{"formula": "Sr2Ag8ZnHg", "sg": "P-6m2", "xc": "PET-OMat-S (machine-learned potential)", "elastic constant C44 [GPa]": 18.22, "highest zone-centre vibration of the computed cell [cm⁻¹]": 190.9, "energy of mixing from SrAg4Zn and SrAg4Hg in the P-6m2 structure [meV/atom]": 2.887, "Poisson's ratio (Hill average)": 0.350, "longitudinal speed of sound in a polycrystal [km/s]": 3.196, "transverse speed of sound in a polycrystal [km/s]": 1.534}
{"formula": "CsCl-type RuZr", "experiment": "volume 17.21 Å³/atom (diffraction)", "xc": "r2SCAN", "volume [Å³ per atom]": 17}
{"formula": "Cd3Mn2SeTe4", "sg": "No. 119", "case": "lattice fixed to that of Cd3Zn2SeTe4", "xc": "HSE06", "computed band gap [eV]": 1.6}
{"formula": "LaPtN", "sg": "No. 131", "xc": "HSE06", "density of states within about 0.2 eV of the Fermi level [states/eV per atom]": 0.199}
{"formula": "yttrium orthovanadate", "sg": "No. 141", "case": "-4.5% biaxial strain parallel to (001), zero out-of-plane strain", "xc": "CHGNet 0.3.0 (machine-learned potential)", "energy relative to the unstrained cell [meV/atom]": 52.80, "mean in-plane stress, positive in tension [GPa]": -16.00}
{"formula": "LiBeP", "sg": "No. 129", "case": "uniaxially strained by +0.75% along [001]", "xc": "LDA (VWN)", "computed smallest direct gap [eV]": 1.543}
{"formula": "CaLa2SnO", "sg": "No. 123", "xc": "r2SCAN", "lattice constant a [Å]": 5.089, "lattice constant c [Å]": 4.818, "density [g/cm³]": 6.023, "mean distance to the nearest neighbour [Å]": 2.682}
{"formula": "CsBeCl3", "sg": "Cmc21", "xc": "PET-OMAD-S (machine-learned potential)", "shear modulus (Hill average) [GPa]": 4.30, "Young's modulus (Hill average) [GPa]": 11.18, "Poisson's ratio (Hill average)": 0.299, "longitudinal speed of sound in a polycrystal [km/s]": 2.299, "transverse speed of sound in a polycrystal [km/s]": 1.231, "elastic Debye temperature [K]": 133.2}